Q: What does DFT-r2SCAN give for an Ag substitutional on Sn (Ag(Sn)) in Ba2CaSnSe4 [P2/m, #10] (1 out of 4)?
A: The largest spin moment on one atom is 0.089 μB.

Q: What does DFT-r2SCAN give for V substituting for Ta (site 1 of 2) in 4Hb-TaS2 [P63/mmc] (1 in 12)?
A: The largest spin moment on one atom is 1.778 μB.

Task: estimate the optB88-vdW result for BaRhSbO6 [P312, #149].
Answer: largest spin moment on one atom 0.968 μB

Q: What does DFT-r2SCAN give for CoP2O7 [C2, #5]?
A: The largest spin moment on one atom is 3.287 μB.

Q: What does DFT-HSE06 give for a Lu substitutional on Ba (Lu(Ba)) in Ba2LaRuO6 [P-1, #2] (x_Lu = 12.5%) (remark: not the ground state; doubtful: differences from other cells or methods may come from unequal k-meshes, smearings or other settings)?
A: The largest spin moment on one atom is 1.872 μB.

Q: What does DFT-HSE06 give for La2FeAlO6(100) [I4/m, #87] (8.1 Å thick film) (remark: not the ground state; doubtful: the result may have an error that comes from the set-up or the analysis)?
A: The largest spin moment on one atom is 4.117 μB.

Task: estimate the r2SCAN-L result for Ca2MnSbO6 [P2_1/m, #11] (remark: not the ground state).
Answer: largest spin moment on one atom 3.623 μB

Q: What does PBEsol+SOC give for zircon-type gadolinium orthovanadate (remark: doubtful)?
A: The largest spin moment on one atom is 6.742 μB and the largest orbital moment on one atom, in size is 0.013 μB.

Q: What does BLYP give for K3CrH6(110) [Fm-3m, #225] (5.9 Å thick film)?
A: The largest spin moment on one atom is 2.686 μB.

Q: What does PBEsol+SOC give for a neutral N vacancy defect (Vac(N)) in K2NaAg3C6N6 [P-31m, #162] (36 atoms per supercell) (remark: doubtful: differences from other cells or methods may come from unequal k-meshes, smearings or other settings)?
A: The largest spin moment on one atom is 1.112 μB.

Task: estimate the LC-ωPBE result for neutral interstitial Cs (Cs(i)) in Cs2TaOCl5 [I4mm, #107] (36 atoms per supercell).
Answer: largest spin moment on one atom 0.742 μB

Q: What does WC give for α-copper divanadate (remark: not the ground state)?
A: The largest spin moment on one atom is 0.568 μB.
In the lab, Cu2V2O7 (Fdd2) shows an ordered moment of 0.84 μB (for Cu, 5 K, neutron powder diffraction).

Q: What does DD-r2SCANH give for Hf substituting for Lu in M'-LuTaO4 [P2/c] (1 in 4) (remark: doubtful: differences from other cells or methods may come from unequal k-meshes, smearings or other settings)?
A: The largest spin moment on one atom is 0.452 μB.

Task: estimate the optB88-vdW result for Sr4IrO6 [R-3c, #167] (remark: doubtful: the smearing may have much effect on the result).
Answer: largest spin moment on one atom 0.254 μB

Q: What does HSE12 give for Mg3MnO4(100) [I4/mmm, #139] (4.3 Å thick film) (remark: not the ground state)?
A: The largest spin moment on one atom is 4.391 μB.

Task: estimate the HISS result for H substituting for O (3-fold site) in LuSeO3F [P21/m] (1 in 12) (remark: doubtful: differences from other cells or methods may come from unequal k-meshes, smearings or other settings).
Answer: largest spin moment on one atom 0.188 μB

Q: What does HSE12s give for the (11-20) surface of YCr2O6 [P-31m] (9.8 Å film)?
A: The largest spin moment on one atom is 1.829 μB.

Task: estimate the DFT-r2SCAN result for a (10-10) film of MgCd2S3 (about 10 Å thick ({211} on the underlying cubic axes), with Mn for the outermost Cd).
Answer: largest spin moment on one atom 4.297 μB

Task: estimate the BEEF-vdW result for a S substitutional on I (S(I)) in calcium diiodide [R-3m, #166] (1 out of 24) (remark: doubtful: differences from other cells or methods may come from unequal k-meshes, smearings or other settings).
Answer: largest spin moment on one atom 0.438 μB

Task: estimate the DFT-r2SCAN result for Sb substituting for Te in Sr2OTe [Cmcm] (1 in 8) (remark: doubtful).
Answer: largest spin moment on one atom 0.538 μB

Task: estimate the DFT-r2SCAN result for a neutral Al vacancy defect (Vac(Al)) (site 2 of 3) in ordered In0.4Al0.6N [R3m, #160] (40 atoms per supercell) (remark: doubtful).
Answer: largest spin moment on one atom 0.554 μB

Task: estimate the DFT-PBEsol result for a slab model of the (001) surface of europium(III) vanadate (~11 Å thick).
Answer: largest spin moment on one atom 6.085 μB

Task: estimate the DFT-r2SCAN result for the (11-20) surface of CoOsF6 [R-3] (7.8 Å film).
Answer: largest spin moment on one atom 2.722 μB

Task: estimate the DFT (LDA) result for the (110) surface of ScCo [Pm-3m] (6.5 Å film).
Answer: largest spin moment on one atom 0.000 μB